Simulation summary

Calculations on Fe1 O6 Sb1 V1 in P4$_{2}$nm with r2SCAN+U (remark: the magnetic order is undecided) yield a largest atomic moment of 4.01 μB, a magnetisation of 0.00 T and a lead of parallel spins over the best other order of -27 meV per magnetic atom.

With HSE06, we obtain for Ba3Ti2O7 in Fmm2 a formation energy of -3.15 eV/atom.

Calculations on Al1 Er4 S2 in Cmcm with r2SCAN (remark: 4f moments left out) yield a magnetic moment of 0.00 μB/atom.

With r2SCAN, we obtain for Eu3 O5 Ti2 in Immm a density of 7.39 g/cm³, an energy above competing phases of 14 meV/atom, a cohesive energy of 5.97 eV/atom and a states at Fermi level of 0.25 per eV per atom.

Calculations on La1 P2 S6 Tl1 in P2$_{1}$/c with an estimate of Ce³⁺'s light (PBEsol ΔSCF and a learned potential's force constants) yield an estimated Stokes shift of Ce³⁺ of 0.29 eV and an estimated width of each of Ce³⁺'s two emission bands at 300 K of 210 meV.

Calculations on Ba1 Mn2 O11 Ru4 in P6$_{3}$mc with r2SCAN yield a magnetic moment of 0.11 μB/atom.

With r2SCAN+rVV10, we obtain for Ba1 Cu1 Te2 in P4/nmm a formation energy of -1.08 eV/atom.

Calculations on Mg2 S1 Se1 in P3m1 with r2SCAN+rVV10 yield a shear modulus of 18 GPa and a Young's modulus of 49 GPa.

Calculations on rocksalt BaPo with RPA on RPBE's orbitals, for r2SCAN's lowest face yield a surface energy by the RPA of 0.36 J/m².

Calculations on a (0001)-oriented Cr7 Nb6 surface in R-3m (spin-restricted) with PBEsol yield a surface energy of 2.75 J/m2.

With r2SCAN+rVV10, we obtain for F4 Mg1 Sr1 in Cmc2$_{1}$ a volume of 13.0 Å³/atom. Experimentally, F4 Mg1 Sr1 (P21) has a volume of 13.20 Å³/atom (150 K, diffraction).

Calculations on a (001)-oriented Fe1 Mn6 N2 Zn1 surface in P4/mmm with r2SCAN yield an adsorption energy of whole H2 in r2SCAN of -0.06 eV.

Calculations on Sb1 Sc6 Se5 in C2/m with r2SCAN+rVV10 yield an elongation of the equilibrium shape of 1, a flatness of the equilibrium shape of 1.1, a mean surface energy of the equilibrium shape of 0.657 J/m², a formation energy of a 5 nm particle of -1.580 eV per atom and a sphericity of the equilibrium shape of 0.81.

With r2SCAN+D4, we obtain for a (11-1)-oriented Ag1 Br3 Hg1 surface in P2$_{1}$/m (remark: may be polar) a surface energy of 0.25 J/m2.

With r2SCAN, we obtain for Mo8 Ti1 in I4/mmm a bulk modulus of 252 GPa.

Calculations on chalcopyrite BeGeP$_{2}$ (face: (1 1 0)) with a learned potential, on slabs that it relaxed and DFT didn't yield a mean surface energy of the equilibrium shape, from slabs that a learned potential relaxed and DFT didn't of 1.39 J/m², a share of the equilibrium shape on its main form of face, from slabs that a learned potential relaxed and DFT didn't of 32 %, a flatness of the equilibrium shape, from slabs that a learned potential relaxed and DFT didn't of 1, an elongation of the equilibrium shape, from slabs that a learned potential relaxed and DFT didn't of 1.05, a sphericity of the equilibrium shape, from slabs that a learned potential relaxed and DFT didn't of 0.96 and a share of the equilibrium shape on {110}, from slabs that a learned potential relaxed and DFT didn't of 23 %.

Calculations on Mn1 Pt4 Zn3 in I4/mmm with r2SCAN, with faces that a learned potential relaxed and DFT didn't yield a formation energy of a 5 nm particle, from slabs that a learned potential relaxed and DFT didn't of -0.436 eV per atom.

With r2SCAN, we obtain for B1 Co1 Ni1 in Fmmm a largest atomic moment of 1.48 μB, a magnetisation of 0.00 T, a size of the spin polarisation at Fermi level of 0.00 % and a lead of parallel spins over the best other order of -44 meV per magnetic atom.

Calculations on CoRh2O4 in Fd-3m with r2SCAN yield a bulk modulus of 203 GPa.

Calculations on RbC$_{4}$O$_{3}$N$_{2}$H$_{4}$I in P2$_{1}$/c with r2SCAN yield a magnetic moment of 0.00 μB/atom.

With r2SCAN, we obtain for Al5 Fe1 Mn4 in P4/mmm (transition: Néel) an energy of disordered spins above the order of 132 meV per spin, a share of their size that disordered spins keep of 96 % and a change of pressure as the spins disorder of -0.8 GPa.

Calculations on Hf5AlPb2 in I4/mcm with r2SCAN yield an elongation of the equilibrium shape of 1.1, a flatness of the equilibrium shape of 1, a share of the equilibrium shape on its main form of face of 25 %, a mean surface energy of the equilibrium shape of 1.58 J/m², a formation energy of a 5 nm particle of 0.003 eV per atom and a sphericity of the equilibrium shape of 0.97.

Calculations on a dilute Cu solute in MgZr6Sn in P-6m2 with r2SCAN yield a heat of solution of Cu of 0.37 eV, a heat of solution of Cu at saturation of 0.76 eV, a change of volume by one atom of Cu of -9.5 Å³ and an excess of the heat at saturation over that from the element of 0.38 eV.

With r2SCAN, we obtain for a (11-20)-oriented Na6 O4 Zn1 surface in P6$_{3}$mc a surface energy of 0.61 J/m2.

With r2SCAN+rVV10, we obtain for In31 S32 Te16 V1 in Cm a density of 4.50 g/cm³, an energy above competing phases of 51 meV/atom and a cohesive energy of 3.44 eV/atom.

Calculations on a (001) slab of wittichenite (BiCu$_{3}$S$_{3}$) with r2SCAN yield a surface energy of 0.39 J/m2.

With r2SCAN+U, we obtain for Mo15 O48 Te1 Y16 in P-1 a largest atomic moment of 1.70 μB, a magnetisation of 0.02 T and a lead of parallel spins over the best other order of -48 meV per magnetic atom.

Calculations on Bi1 K1 Mg1 in P4/nmm with r2SCAN yield an electronic permittivity by r2SCAN of 8.01.

With r2SCAN+rVV10, we obtain for BaGaAlSe4 in P4/nbm a formation energy of -1.40 eV/atom.

Calculations on a (010)-oriented β-Ga$_{2}$Se$_{3}$ surface in Cc with r2SCAN yield an ionization potential of 5.66 eV.

With G0W0 with spin-orbit coupling, we obtain for MgCdZn2Se4 in I-42m a calculated band gap of 2.70 eV.

Calculations on a (201)-oriented Ca1 O6 Sr1 Ti2 surface in Cmcm with r2SCAN yield a surface energy of 1.22 J/m2.